Simulation summary

formula  symmetry  system  functional  remark  electron affinity (EA) [eV]  experimental value
ordered In₀.₅Ga₀.₂₅Al₀.₂₅As₀.₇₅P₀.₂₅  Cm  (010) facet, 10.3 Å slab  PBE0@PBE  -  3.7  -
rutile hafnium oxide  -  (001) facet, 8.0 Å slab  HSE06@PBE  -  1.7  HfO2 (phase not stated): electron affinity = 2.7 eV
B2 cesium iodide  -  (110) facet, 12.7 Å slab  PBE0@PBE  -  0.9  CsI (Pm-3m): electron affinity = 0.1 eV
CdBeSeTe  P3m1  (112̄0) facet, 12.5 Å slab  DFT-PBE  -  3.9  -
ordered InSe₀.₇₅S₀.₂₅  C2/m  2D form, 1 monolayer  r²SCAN+D3(BJ)  doubtful  4.3  -
In₂PBr  Pmn2₁  (100) facet, 4.1 Å slab  RPBE  -  4.2  -
CdSnAs2  R-3m  (11-20) surface, 4.0 Å film  optB88-vdW  -  4.1  CdSnAs2 (I-42d): electron affinity = 4.9 eV
indium phosphide (InP)  -  (110) facet, 8.4 Å slab  PBE+D3(BJ)  -  4.0  electron affinity = 4.4 eV ((110) face, derived from the photoelectric threshold)
TiSnS4  Imma  (110) surface, 7.5 Å film  DFT-r2SCAN  -  5.5  -
gallium nitride (GaN)  -  (101̄0) facet, 13.9 Å slab  revPBE  -  3.8  electron affinity = 4.06 eV ((10-10) face, scanning tunnelling spectroscopy in vacuum)
Ga2TeSe  R3m  sheet, 4 layers  HSE06@PBE  doubtful  3.6  -
silver gallium oxide (AgGaO₂)  I4̄2d  (110) facet, 3.6 Å slab  DFT-PBEsol  -  4.5  -